Computed values

Q: What does PBE give for Fe2RuGa intermetallic (space group Fm-3m, #225)?
A: The density of states within about 0.2 eV of the Fermi level is 1.049 states/eV per atom, the mean Fermi velocity is 2.304 10⁵ m/s, the spin polarisation near the Fermi level is -39.55 % and the largest spin moment on one atom is 2.143 μB.

Q: What does GW (G0W0 from PBE) give for ordered Ba0.5Sr0.5O (space group R-3m, #166)?
A: The calculated smallest direct gap is 4.019 eV.

Q: What does PBEsol give for Hf2Ti2AlN3 (space group P-3m1)?
A: The lattice constant a is 3.073 Å, the lattice constant c is 23.98 Å, the density is 8.832 g/cm³, the mean distance to the nearest neighbour is 2.238 Å, the shortest distance from N to its first shell of neighbours is 2.080 Å and the longest distance from N to its first shell of neighbours is 2.244 Å.

Task: estimate the PBEsol result for the strontium hafnium ruthenium oxide Sr2HfRuO6 (space group I4/m, #87).
Answer: density 7.216 g/cm³, mean distance to the nearest neighbour 2.108 Å, lattice constant a 5.613 Å, lattice constant c 8.047 Å and mean distance from the Hf site to its 6 nearest neighbours 2.048 Å

Q: What does MACE-MPA-0+D3(BJ) (machine-learned potential) give for cubic titanium dioxide (space group Fm-3m, #225)?
A: The volume is 9 Å³ per atom.
In the lab, TiO2 (P42/mnm) shows a volume of 10.41 Å³/atom (diffraction).

Task: estimate the r2SCAN result for a 2D sheet of TiPtSe2Te2 (uniaxial ε = +4% along the shortest lattice translation).
Answer: energy relative to the unstrained cell 10.78 meV/atom and uniaxial stress, positive in tension 2.328 N/m

Task: estimate the PET-OMat-S (machine-learned potential) result for KLiMnS2 (space group I-4m2) (remark: not the ground state).
Answer: bulk modulus 28 GPa

Task: estimate the SevenNet-l3i5 (machine-learned potential) result for LuTi2S4I (space group P4/mmm).
Answer: elastic constant C44 8.72 GPa